Computed values

| crystal | space group | case | experiment | functional | remark | cell volume per atom [Å³/atom] |
|---|---|---|---|---|---|---|
| Eu2MgZnAl6 | C222 | -1.5% biaxial strain in the (100) plane | - | PBEsol | - | 20 |
| Al2B4As3PSb2 | Cm | -1.5% uniaxial strain along [010] | - | HSE06 | - | 18 |
| Z phase (NbCrN) | - | +1% uniaxial strain along [110] | unstrained NbCrN (P4/nmm): volume = 11.36 Å³/atom (diffraction) | PBEsol | - | 11 |
| Li2RuO3 | C2/m | C2 order with 50% unlike pairs | - | MACE-MPA-0 (machine-learned potential) | doubtful: it relaxed to a cell whose proportions differ from the given one's by over 8% | 9 |
| Hf2ScN | P63/mmc | +1.5% biaxial strain in the (10-10) plane | - | r2SCAN | - | 18 |
| Pd3In2 | P-3m1 | - | - | r2SCAN | - | 19 |
| LiMnPO | Pmma | - | - | r2SCAN | - | 13 |
| AlN | F-43m | at 12 GPa | AlN (P63mc) at ambient pressure: volume = 10.43 Å³/atom (diffraction) | LDA | - | 10 |
| HgAsSb | P3m1 | +2% biaxial strain in the (0001) plane | - | PBEsol | - | 25 |
| Pd5ZnAl2 | Cmmm | - | - | r2SCAN | - | 14 |
| Fe3Cu4 | R3 | +4.5% biaxial strain in the (10-10) plane | - | PET-OMat-S (machine-learned potential) | - | 12 |
| Hf4Fe3Ir | P4/mmm | - | - | HSE06 | doubtful | 17 |
| Fe5PtPd4 | Cmmm | - | - | PBEsol | - | 13 |
| C28H14Cl2N4 | P-1 | +1.5% biaxial strain in the (001) plane | unstrained C28H14Cl2N4 (P-1): volume = 11.19 Å³/atom (274 K, diffraction) | rVV10 | - | 11 |
| In2O3 | C2/m | +1.5% biaxial strain in the (001) plane | unstrained In2O3 (R-3c): volume = 12.61 Å³/atom (diffraction) | r2SCAN | - | 13 |
| Mg2Zr2Mn | I4/mmm | -1% uniaxial strain along [110] | - | r2SCAN | - | 20 |